Computed values

At the AM05 level, orthorhombic GaCu3Ni3Li [Amm2] shows an atomic volume of 11 Å³/atom.
According to MACE-MPA-0 (machine-learned potential), rhombohedral ScLa3O6 [R3] has an atomic volume of 18 Å³/atom.
At the CHGNet 0.3.0 (machine-learned potential) level, beta-Si3N4 [P63/m] (+1% biaxial strain in the (0001) plane) shows an atomic volume of 11 Å³/atom. Experimentally, unstrained Si3N4 (P63/m) has a volume of 10.40 Å³/atom (295 K, diffraction).
At the GGA-PBE level, rhombohedral Nb2LiKO6 [R3] shows an atomic volume of 13 Å³/atom.
At the DFT-LDA level, fcc Sb [Fm-3m] shows an atomic volume of 26 Å³/atom. In the lab, it shows a volume of 24.49 Å³/atom (diffraction).
At the SevenNet-l3i5 (machine-learned potential) level, monoclinic ordered LiCl0.25I0.75 [Cm] (at 0.5 GPa) shows an atomic volume of 29 Å³/atom.
At the GGA-PBEsol level, Nb2AsP [Imm2] (-0.8% biaxial strain in the (001) plane) shows an atomic volume of 16 Å³/atom.
At the GGA-PBEsol level, PtNi3GeSi3 [Pm] shows an atomic volume of 13 Å³/atom.
At the GGA-PBE level, monoclinic Al3YO6 [C2/m] (-0.75% biaxial strain in the (001) plane) shows an atomic volume of 12 Å³/atom.
According to DFT-LDA, Sn3PO4F3 [R3] (-1% biaxial strain in the (0001) plane) has an atomic volume of 16 Å³/atom. In experiments on unstrained Sn3PO4F3 (R3), the volume is 17.34 Å³/atom (diffraction).
According to GGA-PBEsol, orthorhombic Hf2MgO5 [Cmcm] has an atomic volume of 13 Å³/atom.
According to GFN1-xTB (tight binding), monoclinic SnGeSi4N8 [Pm] has an atomic volume of 12 Å³/atom.